formula  symmetry  functional  result  experiment
triclinic NaCdBSe3  P-1, No. 2  r2SCANh  theoretical lowest direct bandgap 2.86 eV; theoretical band gap including spin-orbit coupling 2.71 eV; mass density 4.28 g/cm^3; E_hull (compound itself excluded from the hull) 91 meV/atom  -
cubic ZnSc2S4  Fd-3m, No. 227  HSE06  theoretical lowest direct bandgap 1.57 eV  band gap 2.07 eV (powder, diffuse reflectance)
Ga2AlN3  P3m1  HSE06  theoretical lowest direct bandgap 3.48 eV  Ga2AlN3 (alloy, P63mc): band gap 4.09 eV (film, photoluminescence peak)
cubic LuCu3O3  Im-3, No. 204  r2SCANh  theoretical lowest direct bandgap 2.14 eV; theoretical band gap including spin-orbit coupling 1.95 eV; mass density 7.79 g/cm^3; E_hull (compound itself excluded from the hull) 99 meV/atom  -
hexagonal Cs3AgZnGaSb3  P-6, No. 174  HSE06+D3  theoretical lowest direct bandgap 1.20 eV; mass density 5.31 g/cm^3; E_hull (compound itself excluded from the hull) 13 meV/atom  -
trigonal YSi3O  P-3m1, No. 164  HSE06  theoretical lowest direct bandgap 1.97 eV  -
rhombohedral AuAlO2  R-3m, No. 166  HSE06  theoretical lowest direct bandgap 2.71 eV  -
rhombohedral LiHfZrIr2CuSn2  R3m, No. 160  HSE06  theoretical lowest direct bandgap 1.03 eV  -
orthorhombic ordered Cs2BeSn0.5Ge0.5Te4  F222, No. 22  HSE06  theoretical lowest direct bandgap 1.84 eV; theoretical band gap including spin-orbit coupling 1.57 eV  -
tetragonal NiPtO2  I4_122, No. 98  r2SCAN+U  theoretical lowest direct bandgap 1.50 eV  -
Pb4MgSeS4  C2/m  HSE06  theoretical lowest direct bandgap 1.47 eV; theoretical band gap including spin-orbit coupling 0.61 eV  -
Ra3GaN3  P21/c  HSE06  theoretical lowest direct bandgap 1.53 eV  -
rhombohedral AgScTe2  R-3m, No. 166  HSE06  theoretical lowest direct bandgap 1.72 eV  -
monoclinic CsFeAlH6  C2/m, No. 12  HSE06  theoretical lowest direct bandgap 3.87 eV; theoretical band gap including spin-orbit coupling 3.83 eV  -
monoclinic ordered In0.4Al0.6As  C2, No. 5  r2SCANh  theoretical lowest direct bandgap 2.05 eV; theoretical band gap including spin-orbit coupling 1.95 eV; mass density 4.60 g/cm^3; E_hull (compound itself excluded from the hull) 4 meV/atom  -
monoclinic BWO  C2/c, No. 15  r²SCAN  theoretical lowest direct bandgap 3.27 eV  -